First-principles data

When spinel magnesium orthogermanate is calculated with r2SCAN meta-GGA, the unit cell dimension a is 8.242 Å. As measured, it has a = 8.225 Å (spinel). When chalcopyrite silver aluminum diselenide [I-42d] is calculated with RPBE, the calculated largest gap near E_F is 1.241 eV and the calculated HOMO-LUMO gap is 1.241 eV. When it is measured, the band gap is 2.55 eV. We ran r2SCAN meta-GGA on ZrPtGe [F-43m] and found that its calculated direct band gap is 2.182 eV. When P substituting for C (next to 4 Mo) in MoSiC2 [P3m1] (1 in 16) is calculated with revPBE, the electronic density of states near the Fermi level (within about 0.4 eV) is 0.381 states/eV per atom. When a 2D sheet of BeCl2 (beryllium dichloride) [P-3m1] (N = 3 layers) is calculated with PBEsol+D3(BJ), the energy of cleavage is 0.31 J/m^2. We ran r2SCAN meta-GGA on the Pd(Pt) defect in face-centered cubic platinum (site fraction 1/27) and found that its electronic density of states near the Fermi level (within about 0.4 eV) is 1.446 states/eV per atom. When NbSiC2 [P63mc] is calculated with GGA-PBE, the electronic density of states near the Fermi level (within about 0.4 eV) is 0.405 states/eV per atom. We ran GGA-PBEsol on CoCuSn2 [P-3m1] and found that its E_form is -0.08 eV per atom.